orthorhombic heptachromium tricarbide by AM05 → lattice parameter a 4.433 angstrom, cell length b 6.851 angstrom, c 11.922 angstrom; vs expt.: a = 4.526, b = 7.01, c = 12.142 Å (diffraction, on the paper's own axes)